DFT results

1. c-BN, (110) face, 7.6 Å film: HSE06 calculated minimum direct band gap 4.573 eV [measured: BN (hexagonal (layered), P63/mmc): smallest direct gap 6.42 eV (film, 300 K, photocurrent excitation spectroscopy)]
2. MoSeTe [P3̄m1], nanosheet, 2 layers: HSE06@PBE calculated minimum direct band gap 1.806 eV
3. Bi2O3 [R-3c], (0001) surface, 4.6 Å film: r2SCAN calculated minimum direct band gap 2.230 eV [measured: bulk Bi2O3 (β, tetragonal, P-421c): band gap 2.58 eV]
4. Hf2ZrS4Se2 [C2/m], sheet, 2 layers: HSE06@PBE calculated minimum direct band gap 1.908 eV
5. cubic GaP, (110) face, 21.1 Å film: HSE06@PBE calculated minimum direct band gap 2.380 eV [measured: bulk GaP (F-43m): smallest direct gap 2.78 eV (298 K, at zone centre)]
6. Cd₂HgS₂Se [P3m1], (112̄0) face, 8.4 Å film: HSE06+D3(BJ) calculated minimum direct band gap 2.145 eV
7. HgK₂As [P6₃/mmc], (101̄0) face, 9.0 Å film: PBE calculated minimum direct band gap 0.296 eV
8. HfZrS3Se [Cm]: PBE+D3(BJ) calculated minimum direct band gap 0.613 eV
9. Ga2NP [P3m1], (11-20) surface, 5.3 Å film: PW91 calculated minimum direct band gap 1.309 eV
10. orthorhombic SnS [Pnma], (010) face, 6.0 Å film: PBE calculated minimum direct band gap 1.030 eV [measured: bulk SnS (Pnma): smallest direct gap 1.23 eV (20 K, photoreflectance)]
11. GaLiS₂ [Pmn2₁], (100) face, 9.5 Å film: HSE06@PBE calculated minimum direct band gap 3.651 eV [measured: bulk GaLiS2 (orthorhombic Pna21): band gap 4.15 eV (single crystal, optical absorption)]
12. SnGeSb₄Te₈ [C2/m]: rev-vdW-DF2 (remark: doubtful: the gap is so narrow that the bands may be crossed or inverted) calculated minimum direct band gap 0.120 eV
13. perovskite ZnNaF₃, (001) face, 5.4 Å film: HSE06@PBE calculated minimum direct band gap 6.291 eV
14. Ge₂Sb₂Te₅ [Cm], (010) face, 9.0 Å film: HSE06 calculated minimum direct band gap 0.174 eV [measured: bulk Ge2Sb2Te5 (hexagonal, P-3m1): optical gap 0.5 eV]
15. ferroelectric orthorhombic HfO₂, (100) face, 7.9 Å film: r2SCAN calculated minimum direct band gap 4.568 eV [measured: bulk HfO2 (monoclinic, P21/c): smallest direct gap 5.61 eV (powder, 300 K, diffuse reflectance)]
16. SnPtS2Se2 [C2/m], sheet, 2 layers: HSE06@PBE calculated minimum direct band gap 1.478 eV
17. B₂AsSb [R3m]: HSE06 calculated minimum direct band gap 2.204 eV
18. CuGaS2 [Pmn21], (100) surface, 5.7 Å film: PBE+D3 calculated minimum direct band gap 1.004 eV [measured: bulk CuGaS2 (chalcopyrite, I-42d): band gap 2.5 eV]
19. zincblende SnC, (110) face, 9.0 Å film, hydrogen-capped: r2SCAN calculated minimum direct band gap 2.054 eV
20. LiScTe2 [R3m], (11-20) surface, 6.9 Å film: HSE06 calculated minimum direct band gap 1.992 eV
21. cubic RbBH₄ [F4̄3m], (001) face, 7.0 Å film: HSE06 calculated minimum direct band gap 6.694 eV
22. Ti₂CaSrO₆ [I4̄2m], (100) face, 5.4 Å film: r2SCAN calculated minimum direct band gap 3.655 eV
23. wurtzite ZnS: PBE+D3 calculated minimum direct band gap 2.075 eV [measured: band gap 3.91 eV (2H, 2 K, gap at Gamma)]
24. Al2Ga3P5 [I-4m2]: PBE calculated minimum direct band gap 1.567 eV